First-principles data

rock-salt lanthanum mononitride (#225) was studied in r2SCAN, where its bulk modulus equals 132 GPa. In experiments on it, the bulk modulus is 135.5 GPa (powder, high-pressure XRD).
HfO10SbTaTe (#44) (non-spin-polarized) was studied in HSE06, where its energy of formation equals -2.00 eV/atom.
Within r2SCAN, of the electrons alone, at long wavelengths, Ga2Nb3O12Ta (#65) is found to have a birefringence of 0.897 and a refractive index of 2.701.
ordered YSe0.2S0.8 (#87) was studied in r2SCAN, where its bulk modulus equals 96 GPa.
AlOs4Si3 (#123) was studied in PBEsol, where its shear modulus equals 123 GPa and its Young's modulus equals 324 GPa.
Within r2SCAN, Br9MgRb3Ti (#162) is found to have a calculated Kane energy of the transition across the least direct gap of 0.00 eV.
Within r2SCAN, SrCa3Al3Si5 (P-6m2) is found to have a volume of 22.4 Å³/atom.
Within r2SCAN, CsHf3O8Sc (20-1) (#8) (remark: may be polar) is found to have a surface energy of 1.52 J/m2.
DyNiGa4 (Cmcm) was studied in r2SCAN, from the Fermi surface, where its mean plasma frequency equals 4.81 eV.
Within r2SCAN, B10Ta4Ti (#65) is found to have a shear modulus of 230 GPa and a Young's modulus of 552 GPa.
Ag2GeS4Zn (#121) (temperature: 900, bands: hse06, carriers: holes, doping: 19) was studied in strained cells' levels (r2SCAN, without spin-orbit coupling), where its holes' deformation potential equals 2.7 eV.
Within r2SCAN, from the Fermi surface, MgBeSi (P63/mmc) is found to have a mean plasma frequency of 3.26 eV.